When a neutral Si vacancy (VSi) (site 5 of 9) in NiCo4WSi9 (R3m) (45-atom cell, from the pure elements) is calculated with DFT (PBEsol), the energy of formation is 2.7 eV.
When Nb3S4 (P6_3/m) is calculated with optB88-vdW, the DOS within ~0.4 eV of EF is 0.449 states/eV per atom.
When the (100) surface plane of CuLaO3 (Pbcm) (8.0 Å film) is calculated with DFT (PBEsol), the calculated minimum direct band gap is 0.629 eV.
When Al3NiPtPdZr3 (P-6) is calculated with r2SCAN meta-GGA, the ΔEf is -0.9 eV/atom.
We ran SevenNet-l3i5 (machine-learned potential) on Br replacing Se (BrSe) (next to 3 Mg and 3 Pb) in PbMgSe2 (C2/m) (1 in 16) and found that its substitutional energy is -0.5 eV.
We ran HSE06+D3 on a freestanding sheet of CBiO3 (R-3m) (1 layer) and found that its ionization potential is 5.9 eV.
We ran DFT (PBEsol) on Rb2Li2PbO4 (C2/m) and found that its transverse wave speed cT in a polycrystalline solid is 2.343 km/s and its ΘD (elastic) is 320.1 K.
We ran r2SCAN meta-GGA on N replacing O (NO) (site 1 of 4) in W2MgO6 (Pmn2_1) (1 in 24) and found that its DOS within ~0.4 eV of EF is 0.313 states/eV per atom.
When Sb2CrS6 (P-1) is calculated with rVV10, the DOS within ~0.4 eV of EF is 0.351 states/eV per atom and the largest single-site spin moment (m_max) is 2.467 μ_B.
We ran HSE06 hybrid DFT on Ag substituting for Mn in MnAl6 (Cmcm) (1 in 6) and found that its substitutional energy is 0.4 eV.
When AlCu2Ba (P6_3/mmc) is calculated with PET-OMat-S (machine-learned potential), the frequency of the lowest Γ-point optical mode (negative values denote imaginary frequencies) is 35.13 cm^-1.
We ran WC on the (110) surface plane of RhRuCa2O6 (C2/m) (11.9 Å film) (remark: doubtful: it includes the strain energy of another functional's geometry) and found that its surface formation energy is 1.7 J m⁻².
We ran PBEsol+SOC on GaCoMnNb (F-43m) and found that its DOS within ~0.2 eV of EF is 0.277 states/eV per atom.
We ran r2SCAN meta-GGA on the (100) surface plane of potassium manganese trichloride (P4/mbm) (10.3 Å film) (remark: not the ground state) and found that its E_vac − E_CBM is 3.6 eV.
We ran HISS+SOC on the (11-20) surface of Mg2STe (R3m) (6.4 Å film) and found that its ionization potential is 6.2 eV.
When Bi replacing Ge (BiGe) (site 3 of 3) in ordered Sn0.4Ge0.6Te (R3m) (16.7% Bi) is calculated with HSE06 hybrid DFT, the calculated energy of the lowest unoccupied state relative to the highest occupied state is 0.000 eV.
When Ta2NbSi2 (P4/mbm) is calculated with PET-OMAD-S (machine-learned potential), the VRH shear modulus G is 107.9 GPa, the VRH Young's modulus is 272.9 GPa, the C11 is 338.0 GPa, the C12 is 124.7 GPa, the C13 is 132.4 GPa and the C33 is 285.1 GPa.
We ran DFT (PBEsol) on the (110) surface of ScZrRuCo (P4mm) (9.0 Å film) and found that its magnetization M is 0.0 μ_B/atom.
We ran r²SCAN+rVV10 on In substituting for Mn in Y2MnSe4 (I41/amd) (1 in 4) and found that its substitutional energy is 1.0 eV.
We ran HSE06 hybrid DFT on ordered Si0.5Ge1.5C3 (Cm) and found that its calculated E_gap is 1.1 eV.
We ran HSE06 hybrid DFT on Al replacing Mg (AlMg) (12-fold site) in Zn4LaMg8 (C2/m) (1 in 16) and found that its DOS within ~0.4 eV of EF is 0.296 states/eV per atom.
We ran r²SCAN+SOC on Cd replacing Nb (CdNb) in Au2Nb (P6/mmm) (1 in 9) and found that its DOS within ~0.4 eV of EF is 0.387 states/eV per atom.
We ran MS-B86bl on Pt3IrSi4 (Pm) (remark: doubtful: it includes the strain energy of another functional's geometry) and found that its ΔEf is -0.7 eV/atom.
We ran DFT (PBEsol) on a sheet of MoTe2 and found that its calculated largest Eg near the Fermi energy is 1.201 eV and its calculated energy of the lowest unoccupied state relative to the highest occupied state is 1.201 eV.
When a neutral Rh-on-Al antisite in RhCoAl2 (Fm-3m) (32-atom cell, from the pure elements) is calculated with HSE06 hybrid DFT (remark: doubtful: it includes the strain energy of another functional's geometry), the energy of formation is 3.1 eV.
Experimentally, NaO (P-62m) has a volume of 12.48 Å³/atom (diffraction). We ran r2SCAN meta-GGA on NaO (Immm) and found that its average volume per atom is 13 A^3/atom.
When the (100) surface plane of BiIn2O5 (C2/c) (10.3 Å film) is calculated with PBEsol+D3(BJ) (remark: doubtful: the cell's symmetry or starting geometry may have kept it from a lower structure), the DOS within ~0.2 eV of EF is 0.349 states/eV per atom.
We ran HSE06 hybrid DFT on In replacing Al (InAl) in AlTlAg2S4 (I-4) (1 in 4) and found that its calculated energy of the lowest unoccupied state relative to the highest occupied state is 1.401 eV.
We ran WC on Nb2WSi2 (P4/mbm) and found that its DOS within ~0.2 eV of EF is 0.564 states/eV per atom.
When Ir replacing Pt (IrPt) in Cd4Pt2Sr (P4_2/mnm) (1 in 8) is calculated with r²SCAN+rVV10, the DOS within ~0.4 eV of EF is 0.360 states/eV per atom.
We ran DD-RSH-CAM on Zr2Sn2S3Se5 (P3m1) and found that its calculated largest Eg near the Fermi energy is 1.199 eV and its calculated energy of the lowest unoccupied state relative to the highest occupied state is 1.199 eV.
We ran r2SCAN meta-GGA on GaZn3Pd2Ir4Fe2Ti4 (Fmm2) and found that its ΔEf is -0.6 eV/atom.